Compound & Space group & System & Method & Remark & Result & expt. \\
\hline
tetragonal CdPt$_{2}$Al & P4/mmm & - & r2SCAN meta-GGA & - & c$_{13}$ 146.6 GPa; c$_{33}$ 225.5 GPa; c$_{44}$ 54.28 GPa; VRH Poisson's ratio 0.363; longitudinal wave speed c$_{L}$ in a polycrystal 4.158 km/s; isotropic aggregate V$_{S}$ 1.928 km/s & - \\
spinel Ni$_{2}$GeO$_{4}$ & - & +3% strain along the [110] axis, no transverse cell relaxation & vdW-DF2 & - & net magnetization 0.57 Bohr magnetons per atom & - \\
Ti3PtS4Te4 & P2/m & - & SevenNet-l3i5 (machine-learned potential) & doubtful: it includes the strain energy of another functional's geometry & heat of formation -0.75 eV per atom & - \\
C9H8ClNO3 & P-1 & - & rVV10 & - & calculated VBM–CBM gap 2.97 eV & - \\
hedenbergite (CaFeSi$_{2}$O$_{6}$) & - & NSP calculation & HSE06 hybrid DFT & - & calculated VBM–CBM gap 4.58 eV & - \\
α-NbO$_{2}$ & I4$_{1}$/a & - & HSE06 hybrid DFT & - & calculated minimum direct band gap 1.597 eV & - \\
monoclinic Ni$_{6}$Ga$_{2}$In & C2/m & in the Ni$_{6}$Ga$_{2}$Al lattice & GGA-PBEsol & - & density of states within about 0.2 eV of the Fermi energy 0.746 states/eV per atom & - \\
Cu4Sn2Te5S & Cm & - & r2SCAN meta-GGA & - & heat of formation -0.10 eV per atom & - \\
tetragonal Rb$_{2}$SnH$_{5}$F & I4mm & - & GGA-PBEsol & - & average electron effective mass 0.51 m_e & - \\
orthorhombic BaCu$_{2}$Se$_{2}$ & Pnma & - & GW (G0W0 from r2SCAN) & - & calculated VBM–CBM gap 1.11 eV & band gap 1.63 eV (diffuse reflectance) \\
tetragonal Cs$_{2}$K$_{3}$AuO$_{2}$Te & P$\bar{4}$m2 & - & SevenNet-0 (machine-learned potential) & - & G$_{Hill}$ 6.48 GPa; modulus of elasticity (Hill average) 17.30 GPa; c$_{11}$ 30.65 GPa; c$_{12}$ 7.35 GPa; c$_{13}$ 8.77 GPa; c$_{33}$ 49.55 GPa & - \\
cubic KBaHgSb & P$\bar{4}$3m & - & HSE06 hybrid DFT & doubtful: it includes the strain energy of another functional's geometry & heat of formation -0.73 eV per atom & - \\
rhombohedral Bi$_{3}$Se$_{4}$ & R$\bar{3}$m & (0001) plane strained biaxially by -3%, remaining dimensions unchanged & TPSS & - & density of states within about 0.2 eV of the Fermi energy 0.431 states/eV per atom & - \\
Ba2CaAu & Pmmn & -0.8% biaxial strain in the (100) plane & r2SCAN meta-GGA & - & density of states within about 0.2 eV of the Fermi energy 1.143 states/eV per atom; strain energy per atom 0.454 meV/atom; half-trace of the in-plane stress tensor (compression negative) -0.198 GPa & - \\
orthorhombic CaMgV$_{4}$O$_{10}$ & Amm2 & - & HSE06 hybrid DFT & - & volume per atom 13.4 Å³ per atom & - \\
cubic Pd$_{7}$Pb & Fm$\bar{3}$m & - & r2SCAN+rVV10 & - & volume per atom 15.7 Å³ per atom & - \\